Relaxed structures from a DFT study of interstitial K in HfSiO4 (I41/amd)

They can include metastable forms and reference structures, such as a clean host or a free molecule. Learned potentials proposed many of the starting structures, and made any amorphous part.

A periodic cell (Hf16KO64Si16, charge -3), relaxed in r2SCAN with forces of up to 0.22 eV/Å left:
97
Lattice="6.5812 -6.5812 5.9708 6.5812 6.5812 5.9708 -6.5812 -6.5812 5.9708" pbc="T T T"
O 1.254 -1.764 2.647
O -1.169 -2.279 2.716
Si 0.065 -1.914 3.742
Hf 3.305 1.629 3.739
O 3.286 -0.459 4.124
O 3.306 -2.888 4.154
O 0.076 -0.592 4.76
O 0.13 -2.997 4.913
Hf 0.018 -5.014 5.241
Si 3.298 -1.662 5.217
O -2.048 -4.956 5.643
O 2.091 -4.965 5.59
O -4.466 -4.946 5.599
O 2.106 1.574 5.611
O 4.529 1.601 5.635
O 4.524 -4.965 5.668
O 2.1 -1.651 6.309
O 4.521 -1.652 6.28
Si 3.265 -4.966 6.708
Si -3.276 -4.944 6.702
Hf 0.027 -1.661 6.708
Hf 6.593 -1.592 6.678
Si 3.301 1.567 6.695
Hf 6.606 4.93 6.767
O 6.718 -3.604 7.01
O 0.008 -6.167 7.138
O 6.735 -6.001 7.125
O 6.596 0.416 7.125
O 6.671 2.798 7.058
O -0.005 -3.736 7.164
O 3.228 -3.718 7.749
O 3.13 -6.177 7.763
O -3.289 -6.148 7.793
O -3.276 -3.72 7.768
O 3.313 0.366 7.78
O 3.265 2.758 7.78
Hf 3.246 -8.347 8.204
Hf -3.279 -8.235 8.183
Si -0.009 -4.954 8.221
Si 6.669 -4.695 8.175
Hf 3.31 -1.672 8.214
Si 6.6 1.64 8.19
O 1.171 -8.254 8.588
O -1.243 -8.223 8.615
O 7.826 -1.66 8.631
O -1.213 -1.64 8.608
O 1.218 -1.642 8.621
O 5.395 -1.613 8.617
K 5.197 -6.595 8.862
O 5.431 -4.335 9.215
O -1.238 -4.968 9.275
O 1.178 -4.934 9.312
O 7.847 -4.841 9.28
O 5.39 1.59 9.276
O 7.821 1.632 9.26
Si -0.019 -8.237 9.674
Hf 3.266 -4.851 9.695
Si -0.002 -1.653 9.699
Si 6.603 -1.664 9.701
Hf 3.309 1.639 9.679
Hf 9.888 1.633 9.689
O 3.22 -9.478 10.147
O 3.188 -7.022 10.121
O 9.926 -2.87 10.117
O 3.264 -2.789 10.111
O 3.313 -0.392 10.114
O 9.884 -0.445 10.108
O -0.013 -9.455 10.729
O -0.041 -2.885 10.743
O -0.003 -7.023 10.754
O 6.674 -2.821 10.834
O -0.002 -0.439 10.776
O 6.603 -0.441 10.769
Hf 6.591 -4.95 11.118
Hf 0.039 -11.528 11.182
Si 3.269 -8.228 11.185
Hf 0.029 -4.929 11.186
Si 9.899 -1.654 11.2
Si 3.306 -1.598 11.194
O 4.51 -4.974 11.573
O 2.081 -4.929 11.62
O 4.519 -8.246 12.233
O 8.664 -1.695 12.247
O 2.085 -8.208 12.293
O 2.115 -1.603 12.283
O 4.534 -1.629 12.254
O 11.093 -1.611 12.298
Si 3.314 -4.952 12.668
Hf 6.608 -1.681 12.679
O 6.571 -6.174 13.081
O 6.546 -3.727 13.115
O 3.335 -3.736 13.749
O 3.312 -6.164 13.757
Hf 3.306 -8.238 14.169
Si 6.575 -4.96 14.158
O 7.799 -4.972 15.233
O 5.368 -4.967 15.255

A periodic cell (Hf16KO64Si16, charge -3), relaxed in r2SCAN with forces of up to 0.36 eV/Å left:
97
Lattice="6.5812 -6.5812 5.9708 6.5812 6.5812 5.9708 -6.5812 -6.5812 5.9708" pbc="T T T"
O 1.328 -1.377 2.494
O -1.078 -1.632 2.761
Si 0.25 -1.301 3.692
Hf 3.344 1.64 3.718
O 3.351 -2.868 4.187
O 3.29 -0.399 4.203
K -1.159 -3.357 4.71
O -0.009 -0.093 4.711
O 0.758 -2.324 4.817
Si 3.352 -1.632 5.248
O -2.189 -5.155 5.579
O 2.074 -5.086 5.635
O 4.505 -4.92 5.634
O 2.136 1.707 5.606
O -4.574 -4.958 5.685
O 4.572 1.651 5.662
O 4.621 -1.626 6.259
O 2.26 -1.541 6.454
Si -3.315 -5.01 6.714
Si 3.282 -4.96 6.708
Hf 0.198 -1.584 6.745
Hf 6.652 -1.634 6.744
Si 3.329 1.676 6.71
Hf 6.742 4.974 6.679
O 6.536 -6.115 7.133
O 6.587 -3.706 7.076
O -0.016 -3.598 7.149
O 6.707 0.453 7.066
O -0.011 -6.172 7.2
O 6.643 2.883 7.165
O -3.213 -3.742 7.736
O -3.212 -6.176 7.835
O 3.366 -6.146 7.809
O 3.284 -3.715 7.759
O 3.249 0.444 7.761
O 3.342 2.862 7.821
Hf -3.206 -8.306 8.219
Hf 3.34 -8.22 8.209
Si 0.021 -4.858 8.15
Si 6.601 -4.876 8.195
Hf 3.424 -1.633 8.246
Si 6.596 1.605 8.199
O 1.295 -8.195 8.638
O 7.894 -1.754 8.556
O 1.267 -1.661 8.628
O 5.484 -1.631 8.562
O -1.194 -8.151 8.732
O -1.178 -1.61 8.652
O 5.28 1.448 9.128
O 1.256 -4.869 9.241
O 7.866 -4.861 9.208
O -1.162 -4.888 9.296
O 5.386 -4.797 9.262
O 7.774 1.648 9.315
Si 0.083 -8.184 9.704
Hf 3.336 -4.857 9.694
Si 0.054 -1.625 9.699
Si 6.716 -1.364 9.745
Hf 3.213 1.519 9.675
Hf 9.826 1.623 9.729
O 3.129 -0.464 10.023
O 3.2 -9.393 10.126
O 3.34 -6.936 10.112
O 9.974 -2.876 10.116
O 3.497 -2.82 10.108
O 9.926 -0.456 10.123
O 6.708 -2.774 10.709
O 0.073 -9.417 10.769
O 0.116 -6.962 10.769
O 0.095 -2.833 10.792
O 0.041 -0.4 10.774
Hf 6.648 0.737 11.037
O 5.222 -0.825 11.124
Hf -0.023 -11.476 11.192
Si 3.304 -8.142 11.182
Hf 0.056 -4.917 11.172
Hf 6.626 -4.735 11.194
Si 9.961 -1.67 11.218
Si 3.671 -1.584 11.23
O 2.129 -4.888 11.576
O 4.55 -4.894 11.663
O 4.583 -8.188 12.206
O 2.259 -1.528 12.198
O 2.131 -8.171 12.273
O 8.792 -1.716 12.337
O 11.207 -1.641 12.285
O 4.463 -2.284 12.578
Hf 6.542 -1.645 12.638
Si 3.304 -4.926 12.708
O 6.621 -6.158 13.146
O 6.715 -3.736 13.1
O 3.322 -6.183 13.748
O 3.089 -3.817 13.883
Hf 3.339 -8.247 14.172
Si 6.579 -4.925 14.179
O 5.342 -4.886 15.232
O 7.769 -4.925 15.282

A periodic cell (Hf16KO64Si16, charge -3), relaxed in r2SCAN with forces of up to 0.47 eV/Å left:
97
Lattice="6.5812 -6.5812 5.9708 6.5812 6.5812 5.9708 -6.5812 -6.5812 5.9708" pbc="T T T"
O 1.245 -1.766 2.641
O -1.157 -1.637 2.679
Si 0.066 -1.682 3.73
Hf 3.231 1.657 3.743
O 3.354 -2.878 4.197
O 3.387 -0.385 4.22
O 0.072 -2.872 4.827
O 0.056 -0.441 4.78
Hf 0.009 -4.96 5.223
Si 3.359 -1.641 5.228
O -4.426 -5.03 5.608
O 2.13 -4.926 5.623
O -2.044 -4.724 5.559
O 4.58 1.625 5.621
O 4.576 -4.966 5.692
O 2.11 1.576 5.72
O 4.568 -1.663 6.316
O 2.123 -1.621 6.291
Si 3.329 -4.924 6.717
Hf 0.065 -1.699 6.717
Hf 6.621 -1.672 6.711
Si 3.414 1.594 6.724
Hf 6.776 4.904 6.711
O -2.36 -6.718 6.769
Si -3.192 -5.202 6.761
O 0.067 -6.145 7.057
O 6.661 -3.749 7.123
O 6.617 0.392 7.146
O 6.639 2.826 7.105
O 6.63 -6.167 7.174
O 0.058 -3.727 7.154
O -3.146 -3.805 7.795
O 3.277 -3.683 7.758
O 3.398 0.407 7.8
O 3.472 2.865 7.753
O 3.416 -6.047 7.9
Hf -3.251 -8.091 8.142
O -3.949 -5.992 8.082
Si 0.007 -4.99 8.18
Si 6.626 -4.934 8.239
Hf 3.327 -1.643 8.243
Si 6.622 1.628 8.199
Hf 3.428 -8.079 8.254
O -1.157 -1.707 8.639
O 5.42 -1.729 8.59
O 7.849 -1.692 8.644
O 1.251 -1.64 8.574
O -1.172 -8.208 8.677
O 1.425 -8.191 8.8
O -1.215 -5.009 9.255
O 1.216 -5.002 9.273
O 5.36 -4.939 9.278
O 7.823 1.616 9.287
O 5.403 1.67 9.26
O 7.697 -4.741 9.455
Si 0.095 -8.232 9.685
Hf 3.273 -4.88 9.699
Si 0.082 -1.669 9.695
Si 6.6 -1.669 9.705
Hf 3.348 1.641 9.725
Hf 9.88 1.683 9.693
O 3.229 -2.862 10.047
O 10.08 -0.4 9.985
O 3.368 -9.427 10.087
O 3.304 -0.432 10.062
O 3.397 -6.991 10.166
O 9.887 -2.813 10.206
O 0.119 -2.906 10.734
O 0.128 -0.435 10.748
O 6.559 -0.376 10.664
O 0.04 -9.469 10.774
O 0.044 -7.042 10.814
O 6.546 -2.865 10.818
Hf 0.075 -11.54 11.212
Si 3.355 -8.252 11.194
Hf 0.023 -4.968 11.162
Hf 6.459 -4.994 11.183
Si 3.567 -1.668 11.233
Si 10.13 -1.494 11.174
O 4.426 -4.965 11.537
O 2.053 -4.94 11.607
O 11.377 -1.667 12.189
O 2.17 -1.64 12.212
O 2.13 -8.282 12.268
O 4.568 -8.253 12.279
O 9.072 -1.094 12.295
Hf 5.734 -1.545 12.489
Si 3.266 -4.939 12.693
K 8.042 -2.97 12.765
O 6.563 -6.233 13.104
O 6.045 -3.891 13.096
O 3.314 -6.206 13.698
O 3.241 -3.778 13.818
Hf 3.352 -8.296 14.166
Si 6.456 -5.021 14.182
O 7.796 -4.851 15.116
O 5.37 -5.057 15.362

A periodic cell (Hf42KO168Si42, charge -3), relaxed in r2SCAN:
253
Lattice="-13.1625 0 5.9708 -6.5812 -13.1625 0 3.2906 3.2906 14.927" pbc="T T T"
O -4.518 -8.248 0.298
Si -3.311 -4.929 0.747
O -6.579 -10.286 1.116
O -6.628 -12.707 1.176
O -9.852 -12.731 1.83
O -3.406 -6.178 1.771
O -3.304 -3.723 1.837
Si -6.581 -11.464 2.236
Si -6.627 -4.926 2.223
Hf -3.279 -1.65 2.267
O -5.392 -8.265 2.591
O -5.361 -1.627 2.643
O -7.806 -8.207 2.654
O -1.12 -1.664 2.764
O -11.935 -11.514 3.314
O -7.809 -11.366 3.289
O -7.842 -4.915 3.3
O -5.429 -4.913 3.31
Hf -9.857 -11.478 3.723
Si -6.562 -8.179 3.707
Hf -3.415 -5.11 3.714
Hf -9.895 -4.931 3.733
Si -6.572 -1.638 3.73
O -3.545 -7.081 4.049
O -9.86 -9.418 4.126
O -9.858 -6.993 4.139
O -9.844 -2.861 4.131
O -3.296 -0.388 4.136
O -3.439 -2.822 4.158
O -0.092 -0.131 4.716
O -13.161 -9.457 4.789
O -6.529 -9.363 4.823
O -13.168 -7.01 4.772
O -6.589 -6.956 4.777
K -1.214 -3.408 4.75
O -6.585 -2.85 4.812
O -6.568 -0.425 4.809
Hf -13.159 -11.514 5.221
Si -9.832 -8.21 5.22
Hf -13.17 -4.964 5.238
Hf -6.634 -4.916 5.226
Si -9.853 -1.651 5.213
Si -3.344 -1.582 5.228
Hf -6.565 -11.384 5.253
O -17.671 -11.532 5.648
O -15.239 -11.517 5.624
O -11.078 -11.518 5.634
O -8.648 -11.458 5.634
O -2.253 -5.21 5.603
O -11.099 -4.914 5.632
O -8.686 -4.917 5.647
O -4.626 -4.944 5.672
O -15.232 -8.223 6.272
O -11.063 -8.228 6.267
O -8.611 -8.213 6.288
O -4.406 -8.101 6.276
O -11.079 -1.672 6.264
O -8.644 -1.647 6.305
O -4.519 -1.592 6.33
O -2.062 -1.615 6.252
Si -16.445 -11.522 6.717
Si -9.86 -11.513 6.713
Hf -13.149 -8.267 6.748
Hf -6.484 -8.173 6.706
Si -3.386 -5.022 6.726
Si -9.901 -4.924 6.731
Hf -13.137 -1.66 6.734
Hf -6.578 -1.638 6.731
O -13.176 -10.352 7.089
O -13.107 -6.176 7.057
O -6.626 -6.132 7.136
O -6.628 -3.701 7.149
O -6.588 0.411 7.133
O 0.031 0.479 7.146
O -6.549 -10.253 7.166
O -13.188 -3.743 7.174
O -3.298 -3.742 7.745
O -16.448 -10.307 7.79
O -9.853 -10.311 7.798
O -9.895 -6.144 7.798
O -9.897 -3.701 7.803
O -9.827 0.428 7.79
O -3.266 0.421 7.78
O -3.34 -6.184 7.861
Si -13.162 -11.527 8.21
Si -6.571 -11.484 8.237
Hf -16.41 -8.25 8.221
Hf -3.301 -8.314 8.237
Hf -9.902 -8.236 8.199
Si -13.196 -5.031 8.205
Si -6.618 -4.922 8.223
Hf -3.261 -1.658 8.2
Hf -9.823 -1.628 8.209
O -11.928 -8.374 8.531
O -14.344 -8.268 8.545
O -11.872 -1.402 8.492
O -7.81 -8.217 8.633
O -5.383 -8.218 8.624
O -7.77 -1.624 8.635
O -5.341 -1.648 8.626
O -1.216 -1.579 8.638
O -14.51 -5.173 9.145
O -14.372 -11.536 9.292
O -11.927 -11.544 9.261
O -18.508 -11.434 9.264
O -11.975 -4.931 9.269
O -7.829 -4.933 9.305
O -5.388 -4.925 9.285
O -1.22 1.666 9.296
O 1.19 1.605 9.355
Hf -16.429 -11.466 9.727
Hf -9.872 -11.515 9.695
Si -6.601 -8.223 9.704
Si -13.12 -8.031 9.745
Hf -3.293 -4.968 9.693
Hf -9.931 -4.944 9.723
Si -6.549 -1.628 9.713
Si -0.005 -1.623 9.714
Si -12.955 -1.341 9.684
O -9.862 -9.468 10.121
O -16.326 -9.431 10.116
O -9.9 -7.04 10.108
O -9.847 -2.855 10.133
O -3.278 -2.871 10.091
O -9.875 -0.419 10.128
O -3.283 -0.437 10.107
O -3.323 -7 10.183
O -13.11 -9.463 10.708
O -6.571 -9.441 10.791
O -6.573 -7.007 10.787
O -6.559 -2.861 10.771
O -12.459 -2.349 10.823
O -6.545 -0.417 10.79
O -0.01 -0.425 10.817
Hf -13.121 -5.892 11.03
O -14.575 -7.463 11.072
Hf -13.143 -11.445 11.19
Si -9.895 -8.253 11.205
Si -16.152 -8.187 11.231
Si -3.299 -8.233 11.223
Hf -6.601 -4.932 11.193
Si -3.281 -1.659 11.177
Si -9.85 -1.633 11.212
Hf 0.006 1.648 11.217
O -17.648 -11.495 11.617
O -11.109 -5.092 11.588
O -8.669 -4.936 11.619
O -4.518 -4.917 11.604
O -2.077 -4.932 11.602
O -4.479 1.618 11.593
O -2.053 1.634 11.623
O 2.083 1.621 11.641
O -15.222 -11.534 11.654
O -11.04 -8.328 12.346
O -8.636 -8.224 12.25
O -4.511 -8.246 12.308
O -8.597 -1.677 12.255
O -4.489 -1.666 12.265
O -2.068 -1.657 12.26
O -10.948 -1.488 12.42
O -15.368 -8.856 12.585
Hf -13.282 -8.278 12.611
Hf -6.596 -8.224 12.694
Si -9.91 -4.975 12.674
Si -3.297 -4.936 12.674
Hf -0.002 -1.651 12.691
Hf -13.011 -1.583 12.726
Hf -6.565 -1.642 12.675
Si -9.868 1.637 12.726
Si -3.28 1.63 12.686
O -13.063 -10.372 13.079
O -6.556 -10.306 13.126
O -6.589 -6.153 13.104
O -6.574 -3.722 13.095
O -6.571 0.375 13.147
O 0.025 0.427 13.131
O -13.224 -6.203 13.156
O -13.199 -3.587 13.166
O -3.306 -6.155 13.746
O -9.916 -3.733 13.739
O -9.839 -10.338 13.789
O -9.866 -6.166 13.783
O -3.285 -3.721 13.758
O -9.793 0.409 13.804
O -3.287 0.41 13.759
O -16.663 -10.416 13.902
Si -13.196 -4.892 14.117
Hf -9.916 -8.248 14.166
Hf -3.3 -8.226 14.19
Si -6.589 -4.933 14.178
Hf -3.289 -1.651 14.166
Hf -9.822 -1.649 14.206
Si -6.562 1.619 14.184
Si 0.026 1.643 14.209
O -7.809 -8.246 14.59
O -5.376 -8.213 14.6
O -7.777 -1.677 14.597
O -5.347 -1.66 14.602
O -11.923 -1.59 14.638
O -1.224 -1.616 14.576
O -11.929 -8.258 14.652
O -14.432 -8.194 14.708
O -11.971 -4.929 15.226
O -7.81 -4.919 15.25
O -14.39 -4.921 15.253
O -5.372 -4.934 15.258
O -5.356 1.629 15.281
O -1.195 1.641 15.281
O 1.231 1.64 15.312
O -7.786 1.676 15.265
Si -13.163 -8.218 15.684
Si -6.597 -8.228 15.67
Hf -9.9 -4.955 15.651
Hf -3.278 -4.935 15.662
Si -6.567 -1.648 15.673
Hf -9.879 1.622 15.7
Hf -3.281 1.65 15.672
O -16.479 -9.466 16.141
O -9.858 -9.453 16.098
O -9.872 -7.008 16.097
O -9.872 -2.881 16.092
O -3.307 -2.854 16.078
O -9.851 -0.448 16.11
O -3.303 -0.421 16.078
O -6.615 -7.001 16.737
O -13.163 -2.853 16.744
O -6.595 -0.425 16.742
O -13.159 -9.436 16.781
O -13.141 -7.007 16.778
O -6.583 -2.859 16.754
Hf -13.17 -4.939 17.131
Si -9.865 -8.227 17.165
Hf -6.587 -4.929 17.159
Si -9.877 -1.67 17.175
Hf -6.574 1.661 17.163
O -11.094 -4.945 17.558
O -8.657 -4.942 17.568
O -8.641 1.636 17.609
O -4.499 1.645 17.582
O -11.078 -8.238 18.248
O -11.096 -1.655 18.248
O -8.661 -1.658 18.249
O -15.239 -8.241 18.268
Si -9.877 -4.945 18.645
Hf -13.158 -8.219 18.658
Si -9.86 1.631 18.684
O -13.164 -6.152 19.06
O -13.171 -3.717 19.057
O -6.555 2.862 19.075
O -9.87 0.413 19.762
O -9.873 2.847 19.767
Si -13.162 -4.935 20.138
O -11.955 -1.657 20.577

A periodic cell (Hf42KO168Si42, charge -3), relaxed in r2SCAN with forces of up to 0.24 eV/Å left:
253
Lattice="-13.1625 0 5.9708 -6.5812 -13.1625 0 3.2906 3.2906 14.927" pbc="T T T"
O -4.536 -8.213 0.337
Si -3.272 -4.965 0.745
O -6.589 -12.721 1.157
O -6.587 -10.296 1.173
O -3.212 -6.173 1.838
O -3.21 -3.718 1.799
O -9.932 -12.719 1.88
Si -6.589 -11.513 2.243
Si -6.386 -4.787 2.241
Hf -3.304 -1.648 2.261
O -5.338 -8.281 2.636
O -7.794 -8.316 2.712
O -5.361 -1.646 2.674
O -1.223 -1.628 2.7
O -11.957 -11.496 3.323
O -7.806 -11.528 3.326
O -5.143 -4.957 3.268
O -7.425 -4.352 3.372
Hf -9.886 -11.554 3.74
Si -6.509 -8.299 3.74
Si -6.582 -1.597 3.747
K -8.446 -6.262 3.778
Hf -3.184 -4.947 3.753
O -9.91 -9.515 4.144
O -10.457 -7.174 4.126
O -9.843 -2.83 4.092
O -3.261 -7.023 4.166
O -3.266 -2.872 4.177
O -3.302 -0.441 4.177
O -6.542 -9.476 4.841
O -13.164 -9.446 4.792
O -6.446 -7.03 4.784
O -6.595 -0.363 4.811
O -0.004 -0.435 4.838
O -13.265 -7.046 4.874
O -6.437 -2.722 4.929
Hf -13.178 -4.793 5.141
Hf -13.172 -11.479 5.234
Hf -6.578 -11.542 5.247
Si -10.047 -8.3 5.218
Si -9.878 -1.668 5.216
Hf -6.466 -4.757 5.259
Si -3.279 -1.657 5.254
O -17.674 -11.516 5.647
O -8.654 -11.538 5.649
O -15.238 -11.5 5.65
O -11.09 -11.523 5.662
O -11.083 -4.91 5.682
O -4.438 -4.915 5.655
O -2.021 -4.948 5.678
O -8.451 -4.909 5.83
O -8.71 -8.139 6.165
O -15.28 -8.275 6.32
O -4.503 -8.24 6.32
O -11.092 -1.702 6.312
O -8.651 -1.654 6.307
O -2.057 -1.652 6.323
O -11.141 -8.36 6.399
O -4.478 -1.61 6.354
Si -16.457 -11.522 6.723
Si -9.866 -11.521 6.732
Hf -13.21 -8.178 6.715
Hf -6.584 -8.201 6.701
Si -9.811 -4.924 6.684
Si -3.243 -4.939 6.749
Hf -13.238 -1.645 6.725
Hf -6.573 -1.591 6.753
O -13.183 -10.278 7.139
O -6.595 -10.289 7.142
O -6.478 -6.153 7.142
O 0.008 0.44 7.144
O -6.579 0.457 7.149
O -13.16 -6.174 7.191
O -13.088 -3.674 7.231
O -6.461 -3.68 7.183
O -16.462 -10.313 7.812
O -9.832 -10.296 7.8
O -9.878 -6.156 7.783
O -3.275 -6.159 7.818
O -9.854 -3.732 7.819
O -3.268 -3.719 7.821
O -9.869 0.421 7.798
O -3.282 0.434 7.821
Si -13.161 -11.485 8.221
Si -6.574 -11.504 8.227
Hf -16.441 -8.232 8.211
Hf -9.899 -8.21 8.21
Hf -3.303 -8.25 8.228
Si -13.106 -4.937 8.216
Si -6.537 -4.938 8.211
Hf -9.89 -1.668 8.199
Hf -3.284 -1.642 8.237
O -14.385 -8.242 8.644
O -7.809 -8.218 8.584
O -5.384 -8.227 8.613
O -7.795 -1.642 8.634
O -1.226 -1.641 8.641
O -11.937 -8.219 8.677
O -11.924 -1.611 8.668
O -5.357 -1.612 8.653
O -18.535 -11.528 9.297
O -14.376 -11.51 9.301
O -11.938 -11.494 9.291
O -11.907 -4.966 9.32
O -14.313 -4.933 9.321
O -7.769 -4.943 9.27
O -5.346 -4.943 9.324
O -1.211 1.64 9.298
O 1.22 1.662 9.303
Hf -16.455 -11.532 9.709
Si -13.168 -8.227 9.72
Si -6.6 -8.235 9.687
Hf -9.852 -4.935 9.678
Hf -3.288 -4.94 9.736
Si -13.149 -1.647 9.72
Si -6.583 -1.643 9.718
Si 0 -1.644 9.716
Hf -3.267 1.649 9.716
O -16.46 -9.454 10.129
O -9.859 -9.437 10.115
O -9.852 -7.008 10.115
O -3.302 -7.005 10.143
O -9.864 -2.869 10.123
O -3.29 -2.86 10.139
O -9.861 -0.429 10.122
O -3.281 -0.428 10.143
O -13.176 -9.446 10.795
O -6.595 -9.449 10.772
O -13.176 -7.018 10.805
O -6.59 -7.021 10.773
O -13.144 -2.866 10.797
O -6.576 -2.869 10.785
O -6.579 -0.427 10.793
O -0.014 -0.427 10.789
Si -3.299 -8.25 11.195
Si -16.449 -8.24 11.21
Si -9.869 -8.223 11.195
Hf -13.122 -4.939 11.201
Hf -6.573 -4.943 11.197
Si -9.866 -1.649 11.2
Si -3.275 -1.647 11.225
Hf -6.576 1.643 11.202
Hf 0.064 1.622 11.221
O -17.667 -11.526 11.608
O -15.233 -11.515 11.611
O -11.071 -4.95 11.607
O -8.636 -4.953 11.599
O -4.513 -4.936 11.64
O -2.094 -4.934 11.634
O -4.496 1.666 11.596
O -2.06 1.659 11.611
O -4.51 -8.268 12.283
O -15.235 -8.24 12.289
O -11.09 -8.226 12.267
O -8.655 -8.227 12.275
O -8.64 -1.651 12.256
O -4.507 -1.659 12.287
O -2.063 -1.657 12.303
O -11.089 -1.647 12.27
Hf -13.166 -8.236 12.697
Hf -6.58 -8.25 12.683
Si -3.301 -4.956 12.727
Si -9.854 -4.946 12.675
Hf -6.586 -1.656 12.709
Hf 0.085 -1.659 12.694
Hf -13.149 -1.646 12.706
Si -9.868 1.64 12.694
Si -3.282 1.654 12.68
O -13.141 -10.309 13.093
O -6.56 -10.314 13.091
O -13.16 -6.163 13.113
O -6.568 -6.178 13.105
O -13.157 -3.725 13.114
O -6.574 -3.746 13.103
O -6.565 0.424 13.099
O -0.02 0.425 13.148
O -9.875 -6.164 13.748
O -9.869 -3.728 13.736
O -9.868 0.416 13.747
O -3.321 0.429 13.734
O -16.462 -10.298 13.754
O -9.878 -10.289 13.76
O -3.306 -6.181 13.788
O -3.314 -3.738 13.816
Hf -3.278 -8.329 14.164
Hf -9.878 -8.221 14.188
Si -6.58 -4.959 14.182
Si -13.181 -4.945 14.184
Hf -9.888 -1.644 14.223
Hf -3.281 -1.634 14.19
Si -6.572 1.64 14.181
Si -0.004 1.66 14.211
O -7.797 -1.698 14.547
O -7.797 -8.255 14.588
O -5.365 -8.274 14.604
O -14.381 -8.238 14.602
O -11.953 -8.233 14.59
O -5.371 -1.66 14.621
O -1.238 -1.699 14.641
O -11.98 -1.638 14.572
O -7.822 -4.981 15.237
O -7.804 1.671 15.218
O -1.262 1.655 15.246
O -11.974 -4.962 15.261
O -5.389 -4.955 15.29
O -14.396 -4.939 15.264
O -5.356 1.652 15.255
O 1.098 1.868 15.395
Hf -9.928 -4.905 15.649
Si -6.587 -8.264 15.673
Si -13.163 -8.23 15.681
Hf -3.312 -4.941 15.698
Si -6.626 -1.663 15.681
Hf -9.852 1.603 15.722
Hf -3.302 1.67 15.67
O -16.511 -9.421 16.049
O -9.992 -2.89 16.015
O -9.904 -0.461 16.029
O -3.131 -0.387 15.991
O -9.863 -9.429 16.092
O -9.903 -7.016 16.065
O -3.336 -2.821 16.217
O -13.18 -7.005 16.748
O -6.598 -7.03 16.732
O -13.177 -2.874 16.744
O -6.628 -2.92 16.729
O -6.65 -0.382 16.66
O -13.131 -9.435 16.763
Hf -6.734 -5.012 17.136
Si -9.883 -8.208 17.168
Hf -13.184 -4.936 17.178
Si -9.659 -1.701 17.21
Hf -6.616 1.635 17.184
O -8.774 -5.009 17.498
O -8.662 1.872 17.497
O -11.152 -4.934 17.593
O -11.044 1.535 17.587
O -4.49 1.698 17.583
O -15.239 -8.236 18.237
O -11.099 -8.199 18.246
O -11.078 -1.638 18.174
Hf -7.504 -1.555 18.454
Hf -13.169 -8.243 18.659
Si -9.929 -4.908 18.666
O -8.982 -0.144 18.684
Si -9.797 1.373 18.708
O -13.195 -6.169 19.082
O -13.191 -3.743 19.065
O -6.568 2.892 19.114
O -9.744 2.776 19.72
O -10.543 0.577 20.034
Si -13.195 -4.948 20.154
O -11.985 -1.742 20.525

A periodic cell (Hf16KO64Si16, charge -3), relaxed in HSE06 with forces of up to 0.13 eV/Å left:
97
Lattice="6.5812 -6.5812 5.9708 6.5812 6.5812 5.9708 -6.5812 -6.5812 5.9708" pbc="T T T"
O 1.326 -1.373 2.497
O -1.072 -1.636 2.761
Si 0.25 -1.299 3.691
Hf 3.34 1.639 3.717
O 3.351 -2.862 4.189
O 3.291 -0.407 4.203
K -1.158 -3.362 4.699
O -0.015 -0.094 4.7
O 0.752 -2.317 4.814
Si 3.352 -1.633 5.25
O -2.192 -5.148 5.583
O 2.079 -5.08 5.64
O 4.497 -4.919 5.634
O 2.139 1.705 5.61
O -4.568 -4.957 5.688
O 4.565 1.649 5.664
O 4.617 -1.628 6.258
O 2.262 -1.544 6.451
Si -3.315 -5.008 6.715
Si 3.282 -4.96 6.709
Hf 0.198 -1.586 6.75
Hf 6.656 -1.636 6.745
Si 3.328 1.673 6.711
Hf 6.747 4.975 6.679
O 6.532 -6.112 7.137
O 6.584 -3.713 7.075
O 6.708 0.455 7.068
O -0.018 -6.165 7.212
O -0.021 -3.602 7.157
O 6.638 2.877 7.166
O -3.212 -3.745 7.735
O -3.21 -6.171 7.833
O 3.365 -6.141 7.808
O 3.281 -3.72 7.758
O 3.247 0.446 7.758
O 3.343 2.854 7.82
Hf -3.205 -8.304 8.217
Hf 3.343 -8.219 8.208
Si 0.018 -4.855 8.158
Si 6.6 -4.876 8.194
Hf 3.425 -1.635 8.248
Si 6.596 1.602 8.197
O 1.29 -8.195 8.637
O 7.891 -1.755 8.556
O 1.264 -1.663 8.631
O 5.485 -1.63 8.559
O -1.186 -8.152 8.735
O -1.17 -1.606 8.656
O 5.285 1.446 9.123
O 1.251 -4.868 9.243
O 7.86 -4.862 9.205
O -1.161 -4.884 9.301
O 5.389 -4.795 9.258
O 7.768 1.655 9.312
Si 0.086 -8.184 9.704
Hf 3.337 -4.857 9.696
Si 0.058 -1.624 9.7
Si 6.71 -1.377 9.741
Hf 3.212 1.513 9.677
Hf 9.823 1.625 9.728
O 3.123 -0.469 10.026
O 3.202 -9.391 10.128
O 3.345 -6.945 10.113
O 9.977 -2.871 10.119
O 3.499 -2.818 10.109
O 9.925 -0.461 10.126
O 6.712 -2.777 10.708
O 0.079 -9.412 10.768
O 0.119 -6.969 10.771
O 0.097 -2.826 10.792
O 0.043 -0.404 10.773
Hf 6.646 0.741 11.048
O 5.213 -0.826 11.111
Hf -0.023 -11.477 11.195
Si 3.308 -8.144 11.182
Hf 0.057 -4.917 11.175
Hf 6.623 -4.733 11.19
Si 9.96 -1.669 11.219
Si 3.673 -1.585 11.227
O 2.133 -4.889 11.58
O 4.543 -4.898 11.666
O 4.586 -8.194 12.199
O 2.27 -1.526 12.2
O 2.141 -8.171 12.271
O 8.799 -1.722 12.336
O 11.203 -1.641 12.282
O 4.464 -2.279 12.572
Hf 6.545 -1.632 12.624
Si 3.303 -4.926 12.709
O 6.619 -6.151 13.146
O 6.712 -3.736 13.106
O 3.324 -6.178 13.747
O 3.089 -3.818 13.878
Hf 3.337 -8.247 14.171
Si 6.578 -4.924 14.179
O 5.347 -4.885 15.231
O 7.764 -4.923 15.28
